Task: estimate the HSE06@PBE result for a sheet of CdGeCl6 in R3 (2 layers).
Answer: calculated smallest valence-to-conduction band gap at the same k-point 3.827 eV

Q: What does r2SCAN give for the (010) surface plane of NbTaHf₂C₄ in C2/m (6.4 Å film) (remark: doubtful: it includes the strain energy of another functional's geometry)?
A: The surface formation energy is 3.6 J/m².

Q: What does HSEsol give for ScGe₂SbSe₅ in P3m1?
A: The calculated smallest valence-to-conduction band gap at the same k-point is 0.897 eV.

Task: estimate the LDA result for the (0001) surface plane of D019 Cd₃Mg (5.0 Å film).
Answer: work function Φ 4.3 eV

Q: What does PBE give for the (010) surface of CdZnTe2 in Cm (11.1 Å film)?
A: The calculated smallest valence-to-conduction band gap at the same k-point is 1.479 eV.

Q: What does r2SCAN give for titanium dioxide-II in Pbcn?
A: The calculated smallest valence-to-conduction band gap at the same k-point is 3.045 eV.
Experiment gives TiO2 (anatase, I41/amd) a smallest direct gap of 3.98 eV (experiment quoted from earlier work).

Task: estimate the PBEsol result for the (101) surface plane of Mn₂LaGe₂ in I4/mmm (3.8 Å film).
Answer: net magnetic moment μ 1.2 μ_B/atom

Task: estimate the PBEsol result for a (001) film of Co (about 14 Å thick, with Fe for the outermost Co).
Answer: net magnetic moment μ 1.9 μ_B/atom

Task: estimate the PBE result for the (112̄0) surface plane of GaInTe₂ in R3̄m (8.6 Å film).
Answer: surface formation energy 0.2 J/m²

Task: estimate the rev-vdW-DF2 result for NbTiB₂ in Amm2 (remark: doubtful: the average over energy may be far from the value at the Fermi level itself, and can even change the other way).
Answer: density of states within about 0.4 eV of the Fermi energy 0.417 states/eV per atom

Task: estimate the PBE+D3(BJ) result for Sb₄Se₃Te₃ in P1.
Answer: volume 29 Å3/atom

Q: What does PBE+D3(BJ) give for the (112̄0) surface plane of HgZnSSe in P3m1 (8.3 Å film)?
A: The calculated smallest valence-to-conduction band gap at the same k-point is 1.344 eV.

Q: What does PBE give for Ge at the P position in zinc tin phosphide in P4̄m2 (1 in 16)?
A: The energy of substitution is 1.2 eV.

Q: What does EAM (force field) give for the (0001) surface plane of AgTi₃ in P6₃/mmc (4.8 Å film)?
A: The surface formation energy is 1.2 J/m².

Task: estimate the RPBE result for the (101̄0) surface plane of TiZrN₂ in R3̄m (5.3 Å film).
Answer: density of states within about 0.2 eV of the Fermi energy 0.491 states/eV per atom

Task: estimate the LDA result for half-Heusler yttrium platinum antimonide (remark: doubtful: it includes the strain energy of another functional's geometry).
Answer: ΔHf -1.2 eV per atom